## trigonal InGa₃Sb₃As (P3m1)
HSE06 results
calculated band gap: 0.00 eV

## rhombohedral SrNiAuCd (R3m), same cell size and shape as SrNiAuZn
HSE12 results
calculated band gap: 0.00 eV

## rhombohedral ordered ZnSe₀.₅Te₀.₅ (R3m), +3% (0001) biaxial strain, out-of-plane dimension fixed
r2SCAN0 results
calculated band gap: 2.37 eV
measured: unstrained ZnSe0.5Te0.5 (alloy, F-43m): band gap 2.3 eV

## tetragonal Cu₄TiTe₄ (I-42m), at 8 GPa
DSH results
calculated band gap: 1.65 eV

## ZnIn2TiO6 (R3), -1.5% uniaxial strain along [0001]
vdW-DF-cx results
calculated band gap: 2.23 eV

## orthorhombic InPS₄ (I222)
evGW0@r2SCAN results
calculated band gap: 3.94 eV
measured: InPS4 (I-4): band gap 3.44 eV

## cubic WIr₃ (Pm-3m)
r2SCAN+SOC results
calculated band gap: 0.00 eV

## orthorhombic perovskite LaGaO₃, shear strain of +1.5% between the [001] and [010] directions
HSE06 results
calculated band gap: 5.44 eV
measured: unstrained LaGaO3 (orthorhombic perovskite, Pnma): band gap 4.4 eV

## PtCd2In (P4/mmm)
HISS results
calculated band gap: 0.00 eV

## orthorhombic La₂Co₅PtAl₄ (Cmmm)
PBEsol+DMFT results
calculated band gap: 0.00 eV

## trigonal Ga₆P₂AsSb₃ (P3m1), ε = +3.6% along [0001], all other strain components zero
r2SCAN results
calculated band gap: 0.00 eV

## Ba2OsH6 (Fm-3m)
GW (G₀W₀@r2SCAN) results
calculated band gap: 3.26 eV

## GeTiO4 (C2221)
HSE03 results
calculated band gap: 5.84 eV

## orthorhombic Li₃Ti₃Ir₃SnSi₂ (Imm2), biaxial ε∥ = +2.25%, (100) plane
DSH results
remark: doubtful: the k-points may have missed a band edge, or a crossing of bands
calculated band gap: 1.66 eV

## orthorhombic NbZrTa₂Si₂ (Fmm2)
PBEsol results
calculated band gap: 0.00 eV

## hexagonal Ru₅Rh (P-62m)
r2SCAN results
calculated band gap: 0.00 eV

## RuCoAl (Cmcm), -0.8% biaxial strain in the (001) plane
HSE12 results
calculated band gap: 0.00 eV

## BaRuFeS6 (P-6m2)
rMS-RPBEl results
calculated band gap: 0.00 eV

## Ba2ZnWO6 (I4/mmm), on the lattice of Sr2ZnWO6
PBEsol results
calculated band gap: 2.73 eV

## 1T-HfSe2 (P-3m1), at 6 GPa
rev-vdW-DF2 results
remark: doubtful: two programs disagree under rev-vdW-DF2
calculated band gap: 0.00 eV
measured: HfSe2 (P-3m1) at ambient pressure: band gap 1.0 eV (295 K, scanning tunnelling spectroscopy)

## tetragonal ordered PbGe₀.₂Sn₀.₈ (I-4m2), at 4 GPa
PBEsol results
calculated band gap: 0.00 eV

## orthorhombic TiW (Pmm2)
HISS results
calculated band gap: 0.00 eV

## tetragonal Ga₂SnTe (I-42d)
GW (G₀W₀@HSE06) results
calculated band gap: 0.85 eV

## smithsonite (ZnCO₃) (R-3c)
LDA results
calculated band gap: 3.58 eV